BeSnP2 (space group I-42d) was studied in hybrid DFT (HSE06), where its calculated band gap equals 1.6 eV.
Within hybrid DFT (HSE06), MnAu3In20Se32 (space group Fmm2) is found to have a calculated band gap of 0.0 eV.
Y7ScIn8Te16 (space group R-3m) was studied in HSEsol, where its calculated band gap equals 0.0 eV.
Within hybrid DFT (HSE06), LuIn17Al6O36 (space group P1) is found to have a calculated band gap of 3.4 eV.
Sc17Mo3TcO36 (space group P1) was studied in hybrid DFT (HSE06), where its calculated band gap equals 1.5 eV.
InMo3S3 (space group P63/m) was studied in DFT (r2SCAN), where its calculated band gap equals 0.0 eV.
SrP3 (space group C2/m) was studied in hybrid DFT (HSE06), where its calculated band gap equals 1.0 eV.
LiMgAlSe3 (space group P21) was studied in DD-r2SCANH with spin-orbit coupling, where its calculated band gap equals 4.7 eV.
Pb2HfTiO6 (space group I4mm) was studied in G0W0 with spin-orbit coupling, where its calculated band gap equals 3.3 eV.
Within rev-vdW-DF2, Cs2SiAs2 (space group Ibam) is found to have a calculated band gap of 1.1 eV.
Ge5Se6 (space group C2/m) was studied in DFT (r2SCAN), where its calculated band gap equals 0.0 eV.
AlVO4 (space group Cmcm) was studied in hybrid DFT (HSE06), where its calculated band gap equals 4.9 eV.
BaMg2Si2O7 (space group Cmcm) was studied in hybrid DFT (HSE06), where its calculated band gap equals 6.1 eV.
Within DFT (r2SCAN), TlBeAsO4 (space group Pna21) is found to have a calculated band gap of 4.1 eV.
Within DD-r2SCANH with spin-orbit coupling, LiAsF6 (space group R-3) is found to have a calculated band gap of 12.7 eV.
Mg2InTaO6 (space group R3) was studied in evGW0, where its calculated band gap equals 6.6 eV.
Within hybrid DFT (HSE06), zircon-type YAsO4 (space group I41/amd) is found to have a calculated band gap of 6.1 eV.
Within r2SCANh, Ag17CuIn9Al9O36 (space group P3m1) is found to have a calculated band gap of 1.8 eV.
Within HSE06+D3, Bi2Ti4O11 (space group C2/m) is found to have a calculated band gap of 3.6 eV. Measurements on Bi2Ti4O11 (monoclinic, C2/c) find an optical gap of 3.24 eV (powder, UV-Vis diffuse reflectance).
CuMg2GaS4 (space group Pmn21) was studied in r2SCAN+rVV10, where its calculated band gap equals 2.1 eV.
Within r2SCANh, Ba4CdSn11O16 (space group Pm) is found to have a calculated band gap of 1.6 eV.
Within DD-RSH-CAM with spin-orbit coupling, AgCu2TaSe4 (space group P-42m) is found to have a calculated band gap of 2.9 eV.
KCaI3 (space group Cmcm) was studied in hybrid DFT (HSE06), where its calculated band gap equals 4.7 eV.
Within DFT (r2SCAN), Zr6ZnN (space group P-1) is found to have a calculated band gap of 0.0 eV.
Within DFT (r2SCAN), Si2Te (space group I4/mmm) is found to have a calculated band gap of 0.0 eV.
Within DFT (r2SCAN), Ti3NiSi3 (space group C2/m) is found to have a calculated band gap of 0.0 eV.
Within GW (G0W0 from r2SCAN), Ga4As3P (space group P-43m) (start: r²SCAN) is found to have a calculated band gap of 1.8 eV. Experimentally, Ga4As3P (alloy, F-43m) has a band gap of 1.72 eV (film, photoluminescence).
Within DFT (r2SCAN), Sc2Ni3Ge5 (space group Ibam) is found to have a calculated band gap of 0.0 eV.
Within hybrid DFT (HSE06), MgB2C2 (space group Pnnm) is found to have a calculated band gap of 2.2 eV.
Within r2SCANh, åkermanite-type Sr2CoSi2O7 is found to have a calculated band gap of 3.8 eV.
SrGa2S4 (space group Cccm) was studied in r2SCAN+rVV10, where its calculated band gap equals 3.1 eV. In experiments on SrGa2S4 (orthorhombic, Fddd), the band gap is 4.4 eV.
Within r2SCAN+rVV10, SmPO4 (space group P6422) (remark: 4f levels left out) is found to have a calculated band gap of 5.9 eV.